r²SCAN+D3(BJ)+SOC run on ZnZr3N4 [I4/mmm] finished: cell volume per atom = 11.6 Å3/atom
SevenNet-0 (machine-learned potential) run on tetragonal CsKTl2Pb2 [P4mm, tetragonal] finished: compression modulus = 7 GPa
HSE run on trigonal Y3IrAg2 [P-3m1, trigonal] finished: formation enthalpy = -0.56 eV/atom
rSCAN run on B2 CoGa finished: formation enthalpy = -0.21 eV/atom; vs observed: formation enthalpy = -71 kJ/mol (B2)
GGA-PBEsol run on tetragonal V3Ta2TiC6 [P4mm, tetragonal] (remark: without LO-TO splitting) finished: highest optical phonon frequency at Γ = 735 1/cm
SevenNet-l3i5+D3(BJ) (machine-learned potential) run on monoclinic AgAuS [P21/m, monoclinic], -2% equibiaxial strain in (100) (remark: without LO-TO splitting) finished: highest optical phonon frequency at Γ = 320 1/cm
GLLB-SC run on trigonal BaMgPH [P3m1, trigonal] finished: m_e* = 0.45 m0
GGA-PBEsol run on rhombohedral Ba2AuAs [R3m, rhombohedral] finished: calculated E_g (direct) = 0.754 eV
BEEF-vdW run on monoclinic BiAsSe [C2/m, monoclinic], under an applied pressure of 1.5 GPa finished: lowest zone-center optical phonon frequency (negative if imaginary) = -35.59 1/cm
HSE run on Cu2Co2PtNi [P4/mmm], +1% biaxial strain in the (001) plane (remark: doubtful) finished: strain energy per atom = 0.680 meV/atom, mean in-plane normal stress in the tension-positive convention = 0.730 GPa
GGA-PBEsol run on HfNi6Al [P4/mmm], on the lattice of HfNi6Sn finished: phonon-limited basal-plane resistivity at 300 K = 21.67 μΩ cm, phonon-limited resistivity along the c axis at 300 K = 29.51 μΩ cm, e-ph coupling constant = 0.126, electronic mean free path at T = 300 K = 11.88 nm
PET-OMat-S (machine-learned potential) run on hexagonal Ta3Ti3Ge2Si [P-62m, hexagonal] finished: lowest zone-center optical phonon frequency (negative if imaginary) = 108.7 1/cm
HSE run on monoclinic Pb3ZnSeTe3 [Cm, monoclinic] finished: formation enthalpy = -0.47 eV/atom
rVV10 run on monoclinic TaWSe3S [Pm, monoclinic] finished: density of states within about 0.4 eV of the Fermi energy = 0.527 states/eV per atom, maximum zone-centre phonon frequency ω_max of the modelled cell = 344.0 1/cm
BEEF-vdW run on Ta5Nb3Pt2 [Amm2] finished: density of states within about 0.4 eV of the Fermi energy = 1.080 states/eV per atom, enthalpy of mixing ΔH_mix from the Fmmm end members Nb4Pt and Ta4Pt = 4.077 meV/atom
HSE run on cubic KAu (potassium auride) [Fm-3m, cubic] finished: cell volume per atom = 40.2 Å3/atom
r²SCAN run on tetragonal BaSr2Ca2Mg [I-4m2, tetragonal] finished: cell volume per atom = 47.1 Å3/atom
GGA-PBEsol run on W2RhCu [I4/mmm] finished: compression modulus = 279 GPa
r²SCAN run on hexagonal Rh3Al [P63/mmc, hexagonal], in the Rh3In lattice finished: ⟨d_NN⟩ = 2.765 Å, ⟨d⟩ from the Al site to its 12 NNs = 2.774 Å
PET-OMat-S+D3(BJ) (machine-learned potential) run on triclinic NaGaP2Se3S3 [P1, triclinic] finished: lowest zone-center optical phonon frequency (negative if imaginary) = 48.06 1/cm
GGA-PBEsol run on tetragonal CrCo5 [P4/mmm, tetragonal] finished: elastic stiffness constant C13 = 174.5 GPa, elastic stiffness constant C33 = 335.7 GPa, elastic stiffness constant C44 = 174.3 GPa, maximum local spin moment = 1.645 Bohr magnetons, Poisson's ratio (Hill) = 0.271, polycrystalline longitudinal elastic wave velocity v_l = 6.502 km/s
vdW-DF2 run on cubic YPdAg4 [F-43m, cubic] finished: formation enthalpy = -0.24 eV/atom
HSE run on L21 Co2MnGa, under uniaxial strain of +0.8% in the [110] direction finished: density of states within about 0.2 eV of the Fermi energy = 0.273 states/eV per atom, electron spin polarization in an energy window around E_F = -9.05 %, maximum local spin moment = 4.003 Bohr magnetons; vs observed: unstrained Co2MnGa (L21, Fm-3m): ordered moment = 3 μB (for Mn)
GGA-PBEsol run on monoclinic Zr2BiAsSe2 [Cm, monoclinic] finished: density of states within about 0.4 eV of the Fermi energy = 0.215 states/eV per atom, maximum zone-centre phonon frequency ω_max of the modelled cell = 243.5 1/cm, enthalpy of mixing ΔH_mix from the Immm end members ZrAsSe and ZrBiSe = -14.82 meV/atom
r²SCAN run on Hf2MoPd [P4/mmm] finished: electrical resistivity at 300 K = 16.9 μΩ cm
HSE run on orthorhombic MgCdZnSe3 [Imm2, orthorhombic] finished: calculated energy band gap = 2.31 eV
HSE run on rhombohedral In4BN4Sb [R3m, rhombohedral], under an applied pressure of 3 GPa (remark: doubtful) finished: density of states within about 0.2 eV of the Fermi energy = 0.079 states/eV per atom
GGA-PBEsol run on tetragonal Mn2Al [I4/mcm, tetragonal] (remark: not the ground state; doubtful) finished: formation enthalpy = 0.18 eV/atom
GGA-PBEsol run on monoclinic InMoO4F [C2/m, monoclinic], under uniaxial strain of +3% in the [001] direction finished: lowest zone-center optical phonon frequency (negative if imaginary) = 23.80 1/cm, ⟨ε_∞⟩ = 3.003, orientationally averaged refractive index in the long-wavelength limit = 1.733
AM05 run on rhombohedral Pb4MgS5 [R-3m, rhombohedral], under an applied pressure of 0.5 GPa finished: cell volume per atom = 24.0 Å3/atom
r²SCAN run on rhombohedral MgO (magnesia) [R3m, rhombohedral], in the ZnO lattice (remark: without LO-TO splitting) finished: highest optical phonon frequency at Γ = 677 1/cm; vs observed: unstrained MgO (rocksalt, Fm-3m): highest zone-centre phonon = 396 cm⁻¹ (single crystal, 300 K, infrared spectroscopic ellipsometry)
GLLB-SC run on Ba2SeF2 [I4/mmm] finished: m_e* = 0.44 m0